Calculated properties

formula; symmetry; case; functional; remark; result; lab value
InSiS3; P-31m; (0001) plane strained biaxially by +1%, remaining dimensions unchanged; PET-MAD-S 1.6+D3(BJ) (machine-learned potential); -; lowest ω_opt(Γ) (< 0 if imaginary) 58.65 cm^-1; -
Ca2Sb2O7; P-1; -; r2SCAN; -; average electron effective mass 0.43 m₀; -
RuPtGaAl; F-43m; -; r2SCAN; -; "density ρ 11.87 g/cm3; average nearest-neighbor distance 2.614 angstrom; a-axis length 6.036 angstrom; Ga-site bond length averaged over the 8 nearest neighbours 2.614 angstrom"; -
B5P2AsBi2; C2; P = 5 GPa; PBEsol; -; low-frequency dielectric constant 13.2; -
TiPd2Cu; I4/mmm; using the HfPd2Cu cell parameters; rev-vdW-DF2; -; calculated Eg 0.00 eV; -
MoSi2-type Ti2Pd; -; (100) biaxial strain, ε = -1.5%; PET-OMat-S (machine-learned potential); -; mean atomic volume 16.0 Å³/atom; unstrained Ti2Pd (I4/mmm): volume 16.00 Å³/atom (diffraction)
CsLiBr2; P4/mmm; -; AM05; doubtful: the cell and its end members may not have kept one structure; mixing enthalpy with respect to Fm-3m LiBr and Fm-3m CsBr 253.1 meV/atom; -
Mg2InGa3O8; R-3m; -; PET-OMAD-S (machine-learned potential); -; "lowest ω_opt(Γ) (< 0 if imaginary) 104.8 cm^-1; orientation-averaged phonon thermal conductivity at room temperature 15.15 W/(m K); in-plane (⊥ c) lattice thermal conductivity at room temperature 12.60 W/(m K); lattice thermal conductivity parallel to c (300 K) 20.24 W/(m K); average lattice thermal conductivity of the isotopically pure crystal at room temperature 15.26 W/(m K)"; -
Y2ScInN4; P4mm; (001) plane strained biaxially by +2%, remaining dimensions unchanged; PET-MAD-S 1.6 (machine-learned potential); -; "E_strained − E_unstrained 12.05 meV/atom; average in-plane normal stress (+ tensile, − compressive) 6.792 GPa"; -
InAuI2; C2/m; -1% axial strain in the [100] direction; HSE06; -; calculated Eg 1.25 eV; -
NbOCl2Br; C2/m; P = 4 GPa; rVV10; -; calculated Eg 1.94 eV; -
rutile MgF2; P42/mnm; -; LDA; -; mean atomic volume 10.7 Å³/atom; volume 10.73 Å³/atom (diffraction)
Ga3SbNAs3; Pmm2; -; HSE06; -; calculated Eg 0.00 eV; -
CdHgS2; I-42d; -; RS-DDH; -; calculated Eg 1.15 eV; -
Au2ZnGeS4; I-42m; -; HSE06; -; E_f -0.29 eV/atom; -
CaGaAlS4; Cmcm; -; LDA; -; directionally averaged hole effective mass (harmonic mean) 1.233 m₀; -
Ti2Si3C5; P3m1; -; PBEsol; doubtful; low-frequency dielectric constant 18.1; -
orthorhombic SiS2; Ibam; -1.5% uniaxial strain along [100]; PET-MAD-S 1.6+D3(BJ) (machine-learned potential); -; lowest ω_opt(Γ) (< 0 if imaginary) 76.97 cm^-1; -
IBr; P21/c; P = 4 GPa; PBEsol+D3; -; mean atomic volume 28.9 Å³/atom; -
Cu2Ga2Se3Te; C2; -; SevenNet-l3i5 (machine-learned potential); -; bulk modulus B 58 GPa; -
B20 RuGe; P213; -; BEEF-vdW; -; mean atomic volume 14.7 Å³/atom; -
MoAuSe4; P2/m; -; r2SCAN; -; calculated Eg 0.00 eV; -
Mg2SiO4; I-42d; -; r2SCAN; -; total-energy difference E − E_Fd-3m 10.41 meV/atom; -
FrNiH; Cmcm; on the lattice of FrPdH; r²SCAN+rVV10; -; calculated Eg 0.00 eV; -
CdZn2SeTe2; P3m1; -; TASK; -; average electron effective mass 0.16 m₀; -
RuPt3Cu2Al6; I4mm; -; PET-MAD-S 1.6 (machine-learned potential); -; bulk modulus B 144 GPa; -
Zn2SnSiN4; I-4; -; PET-MAD-S 1.6 (machine-learned potential); -; "isotropic shear modulus μ (Hill approximation) 91.64 GPa; Young's modulus (Voigt–Reuss–Hill average) 233.3 GPa; elastic stiffness coefficient c11 241.3 GPa; elastic stiffness coefficient c12 129.8 GPa; elastic stiffness coefficient c13 138.1 GPa; elastic stiffness coefficient c33 245.0 GPa"; -
LaCoAgSi2; F222; -; r2SCAN; -; calculated Eg 0.00 eV; -
Ruddlesden-Popper Sr3Fe2O6; -; +4.5% [001]/[110] shear strain; HSE06; not the ground state; magnetization M 0.91 Bohr magnetons per atom; -
MgCd2ZnS4; Pm; -; MACE-MPA-0 (machine-learned potential); -; bulk modulus B 54 GPa; -
δ′-Ti2N; -; (001) biaxial strain, ε = -1%; r2SCAN; -; lowest ω_opt(Γ) (< 0 if imaginary) 217.7 cm^-1; -
LiInS2; P3m1; -; HSE06; -; E_f -0.98 eV/atom; -